Calculations on the (100) face of rock salt calcium telluride with r²SCAN+rVV10 yield a surface energy per unit area of 0.5 J/m².
When CuAl (C2/m) is measured, the volume is 14.03 Å³/atom (diffraction). With r2SCAN, we obtain for CuAl [Pmma] a volume per atom of 13 Å³ per atom.
Calculations on the (10-10) face of KNbTe2 [P31m] with r²SCAN+rVV10 yield an ionization energy of 3.6 eV.
In experiments on SnS (Pnma), the band gap is 1.09 eV (300 K, indirect). Calculations on alpha-tin monosulfide with HSE06 yield a calculated energy band gap of 1.1 eV.
Calculations on the (001) surface of HfZr2Ge [P42/n] with r2SCAN yield a surface energy per unit area of 1.8 J/m².
With an optimally tuned hybrid (PBE-based), we obtain for Mg2CdO3 [P-3m1] a tuned short-range exact-exchange admixture of 32.8 % and a spatial spread of the Wannier orbital on which the hybrid functional is tuned of 0.99 Å².
Calculations on Ti18Mo6N23 [Pmmm] with r2SCAN yield a compression modulus of 305 GPa.
Calculations on Au4Ge3P5 [P1] with r2SCAN yield a compression modulus of 90 GPa.
With r2SCAN, we obtain for Pt3B [P6322] a crystallographic density Dx of 18.13 g/cm3, an energy above the convex hull of competing phases of 51 meV per atom, a cohesive energy per atom of 5.99 eV atom⁻¹ and a density of states at the Fermi energy of 0.32 per eV per atom.
Calculations on antifluorite potassium sulfide with r²SCAN+rVV10 yield a compression modulus of 21 GPa.
Calculations on AgAu6Sc7O14 [P63/m] with r2SCAN yield a crystallographic density Dx of 7.86 g/cm3, an energy above the convex hull of competing phases of 10 meV per atom and a cohesive energy per atom of 5.69 eV atom⁻¹.
With r2SCAN, we obtain for LiCo2Ni2 [P-3m1] (remark: the magnetic order is undecided) a net magnetization of 0.9 Bohr magnetons per atom.
Calculations on Ir6Pt2B8I [C2/m] with r2SCAN yield a crystallographic density Dx of 11.02 g/cm3, an energy above the convex hull of competing phases of 54 meV per atom, a cohesive energy per atom of 6.36 eV atom⁻¹ and a density of states at the Fermi energy of 0.18 per eV per atom.
With r2SCAN, we obtain for NiCu2In5Sn [P3m1] a crystallographic density Dx of 7.93 g/cm3, an energy above the convex hull of competing phases of 12 meV per atom, a cohesive energy per atom of 3.17 eV atom⁻¹ and a density of states at the Fermi energy of 0.36 per eV per atom.
Calculations on a He interstitial in Sc6Hf4C8Bi [P2/m] with r2SCAN yield a He–host binding energy for a single guest atom of -0.89 eV, a relaxation volume of one He interstitial of 2.8 Å³ and a net cell magnetic moment change ΔM for one added He atom of -0.88 μB.
With r2SCAN, we obtain for Ac3Si6N11 [P-421m] a crystallographic density Dx of 6.35 g/cm3, an energy above the convex hull of competing phases of 6 meV per atom and a cohesive energy per atom of 6.04 eV atom⁻¹.